First-principles data

When Ti3GeO8 (#115) is calculated with GGA-PBEsol, the Γ-point frequency of the computational cell's topmost phonon branch is 1015 cm^-1.
When Mg2CoAl3 (P63/mmc) is calculated with PET-OMat-S (machine-learned potential), the Hill shear modulus is 48.77 GPa, the modulus of elasticity (Hill average) is 122.6 GPa, the C11 is 140.6 GPa, the C12 is 56.36 GPa, the C13 is 48.33 GPa and the C33 is 168.9 GPa.
When CsCl-type TiRu (sheared by +2.25% between the [001] and [110] axes) is calculated with HSE, the lowest zone-center optical phonon frequency (negative if imaginary) is 225.4 cm^-1.
We ran GGA-PBEsol on MgLaAuGe2 (#119) and found that its bulk resistivity at room temperature is 64.5 uOhm cm.
When BaCa3Sn2Bi2 (#69) is calculated with HSE, the volume is 31.8 Å3/atom.
We ran GGA-PBEsol on K3Cu3As2 (#166) and found that its D_calc is 3.993 g/cc, its average nearest-neighbor distance ⟨dNN⟩ is 2.736 angstrom, its cell length a is 5.684 angstrom, its unit-cell parameter c is 20.41 angstrom and its average As-site bond length (3 nearest neighbors) is 2.336 angstrom.
When CuAu-ordered CuAlSe2 (under uniaxial strain of -1.6% in the [110] direction) is calculated with HSE06+D3 (remark: doubtful: the cell may not be fully relaxed; without LO-TO splitting), the top zone-centre optical mode is 385 cm^-1.
We ran r²SCAN on Ga2Al3P4As (#44) (+2.4% (010) biaxial strain, out-of-plane dimension fixed) and found that its average nearest-neighbor distance ⟨dNN⟩ is 2.410 angstrom, its shortest As–neighbor distance in the first coordination shell is 2.461 angstrom and its largest As–ligand distance in the first coordination shell is 2.478 angstrom.
We ran rVV10 on NiAgC4N4 (#63) and found that its volume is 16.5 Å3/atom.
We ran MS2 on RuRhGaGe (#216) (fixed RuCoGaGe cell) and found that its density of states within about 0.2 eV of the Fermi energy is 0.207 states/eV per atom and its avg. Fermi velocity vF is 3.971 10⁵ m/s.
We ran LAK on TiAlAg2 (#63) (remark: doubtful: it includes the strain energy of another functional's geometry) and found that its enthalpy of mixing ΔH_mix from the P63/mmc end members TiAg3 and TiAl3 is 26.49 meV atom⁻¹.
We ran r2SCAN+rVV10 on ZnSbP (#156) and found that its incompressibility is 74 GPa.
We ran MACE-MPA-0+D3(BJ) (machine-learned potential) on SrAgAsO4 (Cmcm) (remark: without LO-TO splitting) and found that its top zone-centre optical mode is 790 cm^-1.
When AlAs (#136) (under uniaxial strain of -3.6% in the [110] direction) is calculated with optPBE-vdW, the volume is 24.5 Å3/atom. Experimentally, unstrained AlAs (F-43m) has a volume of 22.67 Å³/atom (diffraction).
When Ga2Al2PSb3 (#160) is calculated with r²SCAN, the lowest zone-center optical phonon frequency (negative if imaginary) is 42.90 cm^-1.
When ZrZn2Ge (I4/mmm) is calculated with r2SCAN+rVV10, the calculated bandgap is 0.00 eV.